Calculated properties

1. Ta3PtN (Pm-3m), with the lattice vectors of V3PtN: DFT-PBEsol (remark: without LO-TO splitting) highest optical phonon frequency at Γ 939 cm⁻¹
2. Na2Ni3 (C2/m): DFT-r2SCAN D(E) averaged from about 0.4 eV below to about 0.4 eV above E_F 0.616 states/eV per atom, spin polarisation near the Fermi level -56.97 %, maximum local spin moment 0.814 Bohr magnetons
3. BaScSiF (P4/nmm), -0.75% biaxial strain in the (100) plane: DFT-r2SCAN mean atomic volume 24.9 Å3/atom
4. chalcopyrite AgGaSe2: MACE-MPA-0 (machine-learned potential) mean atomic volume 25.8 Å3/atom; vs measured: volume 24.26 Å³/atom (diffraction)
5. TiGe (P213), with the lattice vectors of CrGe: DFT-r2SCAN D(E) averaged from about 0.2 eV below to about 0.2 eV above E_F 0.749 states/eV per atom
6. MoP2 (Cmc21), -1% biaxial strain in the (100) plane: DFT-HSE06 calculated VBM–CBM gap 0.00 eV; vs measured: unstrained MoP2 (orthorhombic Cmc21): band gap 0 eV (metallic, no gap)
7. RbTaSCl4 (C2), -2% biaxial strain in the (010) plane: DFT-r2SCAN static k value 6.2
8. CdGa (P-6m2): DFT-PBEsol D(E) averaged from about 0.2 eV below to about 0.2 eV above E_F 0.422 states/eV per atom, isotropically averaged Drude plasma energy 10.51 eV, bare in-plane plasma frequency ω_p,ab 10.78 eV, Drude ħω_p (c-axis component) 9.964 eV, ρ_0λ averaged over transport directions 6.865 10⁻¹⁶ Ω m², ρ_0λ within the basal plane 6.404 10⁻¹⁶ Ω m²
9. LiSe (Immm): DFT-PBEsol mean atomic volume 18.8 Å3/atom
10. ordered Ta0.5Nb0.5Au4 (Cmmm): DFT-r2SCAN calculated density 17.55 g cm⁻³, average nearest-neighbour interatomic distance 2.881 Å, unit cell dimension a 4.155 Å, lattice constant b 20.28 Å, lattice parameter c 4.154 Å, average distance between Ta and its 12 nearest neighbours 2.884 Å
11. Ta2Cu (I4/mmm): DFT-HSE06 D(E) averaged from about 0.2 eV below to about 0.2 eV above E_F 0.662 states/eV per atom, mean magnitude of the group velocity on the Fermi surface 5.444 10⁵ m/s
12. InAl4BP6 (P3m1): DFT-PBEsol lowest optical phonon frequency at Γ (imaginary shown as negative) 45.52 cm⁻¹